Crystal & Symmetry & System & expt. & Method & Remark & Cell volume per atom [A^3/atom] \\
\hline
rhombohedral Mg2Zn3S3Te2 & R3m & - & - & AM05 & - & 25 \\
rhombohedral Sr2MgN6C6O6 & R-3 & - & - & r2SCAN meta-GGA & - & 11 \\
cubic Ca6HfS8 (calcium hafnium sulfide) & Fm-3m & - & - & MACE-MPA-0 (machine-learned potential) & - & 24 \\
orthorhombic intermetallic ZrSn2 & Cmcm & - & - & MACE-MPA-0 (machine-learned potential) & - & 23 \\
CrB-type ScSi & Cmcm & at 2.5 GPa & - & r2SCAN meta-GGA & - & 18 \\
InGaPSb & Pmn21 & - & - & PET-OMat-S (machine-learned potential) & - & 28 \\
trigonal Co2AlSi2 (cobalt aluminum silicide) & P-3m1 & - & - & MACE-MPA-0 (machine-learned potential) & - & 12 \\
tetragonal ordered Mg0.4Zn0.6O & I4/mmm & - & - & DFT-LDA & - & 9 \\
orthorhombic ordered BeS0.2Te0.8 & Imm2 & - & - & SCAN+rVV10 & - & 21 \\
tetragonal intermetallic CaLaRh2 & P4/mmm & - & - & r2SCAN meta-GGA & - & 21 \\
tetragonal Au3PSe4 & I-42m & - & - & r2SCAN meta-GGA & - & 25 \\
fluorite-type BaBr2 & - & - & BaBr2 (Pnma): volume 33.90 Å³/atom (diffraction) & r2SCAN meta-GGA & - & 38 \\
trigonal SnHgBe2Te4 (tin mercury beryllium telluride) & P3m1 & - & - & r2SCAN meta-GGA & - & 30 \\
trigonal InGa5As6 (indium gallium arsenide) & P31m & - & - & DFT (PBEsol) & - & 23 \\
orthorhombic CdZn3S2Se2 & Amm2 & - & - & HSE06 hybrid DFT & - & 23 \\
rhombohedral LuAuF6 (lutetium gold fluoride) & R-3 & - & - & WC & doubtful: it relaxed to a cell whose proportions differ from the given one's by over 8% & 15 \\
monoclinic CuAgGa2Br8 (copper silver gallium bromide) & C2 & 4.5 GPa & - & r2SCAN meta-GGA & - & 26 \\
tetragonal intermetallic VNb2Mn3 & P4/mmm & - & - & MS-PBEl & - & 13 \\
orthorhombic LiZnP (lithium zinc phosphide) & Cmc21 & - & LiZnP (F-43m): volume 16.08 Å³/atom (diffraction) & r2SCAN+D3(BJ)-ATM & - & 15 \\
LaPdSn & P-62m & +1.5% uniaxial strain along [11-20] & - & r2SCAN meta-GGA & - & 24 \\
rhombohedral Cd2YPO6 & R-3 & - & - & MACE-MPA-0 (machine-learned potential) & - & 12 \\
chalcopyrite CuBSe2 & I-42d & -3% strain applied along the [001] axis & - & DFT (PBEsol) & - & 16 \\
trigonal Sc3HfSb2C2 & P3m1 & - & - & DFT (PBEsol) & - & 17 \\
cubic intermetallic WRu2Zn & Fm-3m & 10 GPa & - & DFT-LDA & - & 13 \\
cubic perovskite CsYbCl3 & Pm-3m & +2.4% strain applied along the [110] axis & - & SG4 & - & 30 \\
tetragonal Ba2AuTlO4 (barium gold thallium oxide) & P4/mmm & - & - & DFT (PBEsol) & - & 19 \\
orthorhombic ScIn2AlN4 (scandium indium aluminum nitride) & Amm2 & 12 GPa & - & DFT (PBEsol) & - & 13 \\
orthorhombic intermetallic TaIrAl & Imma & - & - & PET-OMat-S (machine-learned potential) & - & 16 \\
monoclinic Sr2Sn4SbAs3 & Cm & - & - & mBEEF & - & 29 \\
orthorhombic SrZn2AlSi (strontium zinc aluminum silicide) & Imm2 & - & - & DFT-LDA & - & 18 \\
monoclinic InAu2Sb (indium gold antimonide) & Pm & +1.5% strain applied along the [010] axis & - & r2SCAN+SOC & - & 22 \\
tetragonal LaNi2P2 (lanthanum nickel phosphide) & I4/mmm & 7.5 GPa & LaNi2P2 (I4/mmm) at ambient pressure: volume 15.47 Å³/atom (diffraction) & HSE06 hybrid DFT & - & 14 \\